We ran r2SCAN on polar orthorhombic (Pca21) Hf0.5Zr0.5O2 with La on 6.25% of the cation sites, compensating vacancies on 1.56% of the O sites and uncompensated vacancies on 1.56% of the O sites (stress-free, one quasi-random Hf15Zr15La2O62 cell) (remark: not checked against measurements) and found that its a lattice parameter is 5.291 Å, its cell length b is 5.071 Å and its unit-cell edge c is 5.117 Å.
When rock salt Ga0.75Sc0.25N with Al on 16.7% of the cation sites (stress-free, one quasi-random Ga28Sc12Al8N48 cell) is calculated with r2SCAN+rVV10, the a lattice parameter is 4.264 Å.
When LaNi2Sn2 in I4/mmm is calculated with r2SCAN, the unit-cell parameter a is 4.465 Å and the unit-cell edge length c is 10.446 Å. In the lab, LaNi2Sn2 (I4/mmm) shows a = 4.461, c = 10.19 Å (CeAl2Ga2 type).
We ran PBEsol on anatase TiO2 with 2 Al for Ti and 1 Mo for Ti in 16 formula units (lowest arrangement found, stress-free, space group P-4m2, the ideal anatase cell's axes a ≤ b) (remark: not checked against measurements) and found that its unit cell parameter a is 3.757 Å, its unit-cell dimension b is 3.757 Å, its cell parameter along the c axis is 9.534 Å and its cell volume divided by the number of formula units is 33.64 Å³.
When polar orthorhombic (Pca21) ZrO2 with Ti on 12.5% of the cation sites ((001) film at 0% biaxial strain, one quasi-random Zr28Ti4O64 cell) is calculated with r2SCAN+rVV10 (remark: not checked against measurements), the a lattice parameter is 5.260 Å, the cell length b is 5.017 Å and the unit-cell edge c is 5.057 Å.
When perovskite-structured SrSnO3 (Pnma phase, (001) film biaxially strained by 0%, pseudocubic setting with a ≤ b) is calculated with LDA (remark: not checked against measurements), the unit cell parameter a is 4.006 Å, the unit-cell dimension b is 4.006 Å, the cell parameter along the c axis is 4.007 Å, the cell volume divided by the number of formula units is 64.31 Å³, the mean interoctahedral B–X–B bond angle is 155.6 degrees and the largest deviation of α, β or γ from 90° is 0.3 degrees.
We ran LDA on wurtzite-structure AlN with 33.3% of its cation sites occupied by La ((0001) film, +3% biaxial strain, one Al32La16N48 SQS) (remark: not checked against measurements) and found that its a lattice parameter is 3.448 Å and its unit-cell edge c is 5.207 Å.
When YPb3 in Pm-3m is calculated with RPBE, the unit-cell parameter a is 4.957 Å. Experimentally, it has a = 4.814 Å (diffraction).